DFT (PBEsol) run on tetragonal CsRbS (space group P4₂/mmc) finished: hole effective mass (harmonic mean over directions) = 1.867 m0, Voigt–Reuss–Hill shear modulus = 6.65 GPa, Hill-averaged Young's modulus = 17.60 GPa, C11 = 25.37 GPa, C12 = 14.01 GPa
r2SCAN meta-GGA run on TiTaNb2Ge2 (space group P4mm) finished: ρ_calc = 9.112 g/cm3, mean NN distance = 2.623 Å, length of lattice vector a = 3.748 Å, c-axis lattice parameter = 7.262 Å, ⟨d_NN⟩ (Nb site, 8-fold coordination) = 2.703 Å
SevenNet-l3i5 (machine-learned potential) run on rhombohedral Ga₂Al₃P₃N₂ (space group R3m) finished: cell volume per atom = 17 Å³ per atom
DFT-LDA run on tetragonal Au₂CdSiTe₄ (space group I-42m) (remark: without LO-TO splitting) finished: maximum zone-center phonon frequency (no LO-TO splitting) = 339 cm⁻¹
HSE06 hybrid DFT run on α-AgGaO₂, +2% [11-20] uniaxial strain finished: cell volume per atom = 12 Å³ per atom; vs lab value: unstrained AgGaO2 (Pna21): volume 13.59 Å³/atom (293 K, diffraction)
rVV10 run on 1T-TaS2 (space group P-3m1), -1.2% biaxial strain in the (0001) plane finished: cell volume per atom = 20 Å³ per atom; vs lab value: unstrained TaS2 (Fmm2): volume 35.06 Å³/atom (diffraction)
PBE0 run on CsRbSb2F8 (space group C2) finished: calculated lowest direct band-gap energy E_dir = 6.378 eV
M06-2X run on rhombohedral Cs₂FCl (space group R-3m) finished: calculated lowest direct band-gap energy E_dir = 8.060 eV
HSE06 hybrid DFT run on tetragonal MnAu₂ (space group I4/mmm) (remark: without LO-TO splitting) finished: maximum zone-center phonon frequency (no LO-TO splitting) = 176 cm⁻¹
HISS run on K2GeSnBi2 (space group P3m1) finished: calculated E_gap = 0.2 eV
r2SCAN meta-GGA run on ramsdellite TiO2 (space group Pnma), at 5 GPa finished: lowest q = 0 optical phonon frequency ν_opt (minus sign if imaginary) = 85.77 cm⁻¹
HSE06 hybrid DFT run on monoclinic CrCo₂Ni₂ (space group C2/m) (remark: doubtful: the cell isn't fully relaxed) finished: density of electronic states g(E) within roughly 0.4 eV on either side of the Fermi level = 0.336 states/eV per atom, spin polarization near E_F = -11.25 %, maximum local spin moment = 3.415 μB
r2SCAN meta-GGA run on rhombohedral Ag₂BaGeCl₆ (space group R3) finished: cell volume per atom = 28 Å³ per atom
DFT (PBEsol) run on trigonal KLiGeF₆ (space group P312) finished: Voigt–Reuss–Hill shear modulus = 14.68 GPa, Hill-averaged Young's modulus = 37.73 GPa, C11 = 55.09 GPa, C12 = 22.03 GPa, C13 = 17.69 GPa
PET-OMat-S (machine-learned potential) run on NaTlS (space group P3m1) finished: Voigt–Reuss–Hill shear modulus = 2.97 GPa, Hill-averaged Young's modulus = 7.97 GPa, C11 = 23.72 GPa, C12 = 6.69 GPa, C13 = 2.12 GPa, C33 = 12.38 GPa
TM run on C54 TiSi₂ (space group Fddd) finished: cell volume per atom = 14 Å³ per atom; vs lab value: volume 14.14 Å³/atom (diffraction)